PBE gives wurtzite CdTe [P63mc] (+1% uniaxial strain along [1-100]) a theoretical E_g^dir of 0.791 eV. Experiment gives CdTe (P63mc) a band gap of 1.47 eV (film, UV-Vis absorption).

SCAN predicts that Ge4Si5C3 [P3m1] (remark: doubtful: it includes the strain energy of another functional's geometry) has a formation energy from the elements of 0.78 eV atom⁻¹.

r2SCAN+rVV10 predicts that GaAlPBi [Pmm2] has a Hill shear modulus of 35.35 GPa, an E_VRH of 89.43 GPa, a polycrystalline Poisson's ratio ν (Hill average) of 0.265, an isotropic aggregate V_P of 4.479 km s⁻¹, a transverse elastic wave velocity in the polycrystal of 2.533 km s⁻¹ and a Debye temperature from elastic wave velocities of 285.4 K.

EAM (force field) gives Al3FeCo2Ni2 [I4mm] (-0.8% uniaxial strain parallel to [100]) a strain energy of 0.327 meV per atom and a σ (uniaxial, tension positive) of -1.045 GPa.

r2SCAN gives IrCoAl2 [P4/mmm] a density of states within about 0.2 eV of the Fermi energy of 0.214 states/eV per atom, a mean magnitude of the group velocity on the Fermi surface of 6.485 10⁵ m/s, a spin polarisation near the Fermi level of 38.18 % and a largest local spin magnetic moment μ_spin of 0.645 μB.

PBE gives PdPtGeSi [Pm] a density of states within about 0.4 eV of the Fermi energy of 0.269 states/eV per atom.

MACE-MPA-0 (machine-learned potential) predicts that B4P2AsSb [Cm] has a volume per atom of 13.9 Å³ per atom.

PBEsol predicts that Lu2ScInN4 [I-4m2] ((110) biaxial strain, ε = -2.25%) has a volume per atom of 12.1 Å³ per atom.

HSEsol gives TiSiO4 (titanium orthosilicate) [Cmmm] ((001) biaxial strain, ε = -0.75%) a theoretical E_g^dir of 2.603 eV.

PBEsol+U gives SrBaHf2O6 [Cmmm] (in the unit cell of SrBaTi2O6) a theoretical electronic band gap of 3.76 eV.

PBEsol gives Hf4Cr3N7 [C2/m] a volume per atom of 10.3 Å³ per atom.

HSE06 predicts that BiNbO4 [Pnna] (+4.5% shear strain between [100] and [010]) (remark: doubtful: the step to a band edge, which was taken from another method's bands, may not hold here) has a theoretical electronic band gap of 4.31 eV. Measurements on BiNbO4 (Pnna) find an optical gap of 3.08 eV (at an unstated temperature, by diffuse reflectance, on a polycrystal).

PBE predicts that CuPt-ordered In0.5Ga0.5As ((0001) biaxial strain, ε = -0.5%) (remark: without LO-TO splitting) has a highest Γ-point phonon frequency of 235 cm-1.

LDA gives In2CO [P-6m2] a volume per atom of 14.8 Å³ per atom.

PBEsol predicts that YZnSn [Ima2] has a crystal density of 6.809 g/cm3, an average nearest-neighbor distance of 2.765 Å, a unit-cell edge length a of 4.442 Å, a length of lattice vector b of 8.449 Å, a lattice parameter c of 7.096 Å and an Y-site bond length averaged over the 12 nearest neighbours of 3.272 Å.

vdW-DF-cx predicts that PdAu [R-3m] ((0001) biaxial strain, ε = -0.5%) has a density of states within about 0.2 eV of the Fermi energy of 0.603 states/eV per atom, a mean magnitude of the group velocity on the Fermi surface of 5.410 10⁵ m/s, a strain energy of 0.659 meV per atom and a ⟨σ_∥⟩ (tension positive) of -1.337 GPa.

PBEsol predicts that Li2SnF6 (lithium hexafluorostannate) [P-31m] has a static dielectric constant ε_0 of 7.0.

r2SCAN predicts that CsRbO [F-43m] (-1% biaxial strain in the (001) plane) has a volume per atom of 27.9 Å³ per atom.

PET-OMat-S (machine-learned potential) predicts that Ag5PdSn2 [Pm] has an incompressibility of 81 GPa.

PBEsol gives VPd3Ni2SiGe2 [Pm] ((001) biaxial strain, ε = +2.4%) a unit-cell edge length a of 6.293 Å, a length of lattice vector b of 3.657 Å, a lattice parameter c of 6.061 Å, a crystal density of 8.940 g/cm3, an average nearest-neighbor distance of 2.406 Å and a d_min(Pd–first shell) of 2.533 Å.

LDA predicts that ScInAlN3 [P3m1] (-1.5% uniaxial strain parallel to [1-100]) has a volume per atom of 10.4 Å³ per atom.

PBE gives Sr2ZrTiO6 [P4/mmm] (P4/mmm configuration, 33% heteroatomic pairs) (remark: doubtful: it includes the strain energy of another functional's geometry) an E − E(Fm-3m ordering) of 18.51 meV per atom.

r2SCAN gives ordered Sn0.25Si0.75O2 [P3] (remark: doubtful) a hole effective mass (harmonic mean over directions) of 2.408 mₑ.

PBEsol predicts that tetragonal barium titanium oxide ((100) biaxial strain, ε = -1.5%) (remark: without LO-TO splitting) has a highest Γ-point phonon frequency of 510 cm-1. Measurements on unstrained BaTiO3 (tetragonal perovskite, P4mm) find a highest zone-centre phonon of 520 cm⁻¹ (powder, 300 K, Raman spectroscopy).

r2SCAN predicts that Nb7Pt6 [R-3m] has a density of states within about 0.4 eV of the Fermi energy of 0.789 states/eV per atom.

SCAN gives RuCoNi2Si8 [P2/m] a density of states within about 0.4 eV of the Fermi energy of 0.271 states/eV per atom.

SevenNet-0 (machine-learned potential) gives TiRuIr2O8 [Cmm2] (-0.8% uniaxial strain parallel to [010]) a volume per atom of 10.9 Å³ per atom.

PBEsol predicts that HfZrGeTiO8 [I-4] has a formation energy from the elements of -3.00 eV atom⁻¹.

PBEsol gives ordered ZnS0.5Se0.5 [P3m1] ((0001) biaxial strain, ε = -1.5%) a strain perpendicular to the (0001) plane of 0.973 %.

PBE gives chalcopyrite magnesium silicon diphosphide a hole effective mass (harmonic mean over directions) of 0.344 mₑ.

LDA predicts that Cu3CoN [R3m] (on the lattice of Ni3CoN) has a net magnetization of 0.00 Bohr magnetons per atom.

PBEsol gives thortveitite-type In2Ge2O7 [C2/m] (at 15 GPa) a unit-cell edge length a of 6.574 Å, a length of lattice vector b of 8.239 Å, a lattice parameter c of 4.829 Å, a crystal density of 6.267 g/cm3, an average nearest-neighbor distance of 1.790 Å and a d_min(Ge–first shell) of 1.719 Å. In experiments on In2Ge2O7 (C2/m), a = 6.647, b = 8.773, c = 4.918 Å (300 K, X-ray diffraction, on the paper's own axes).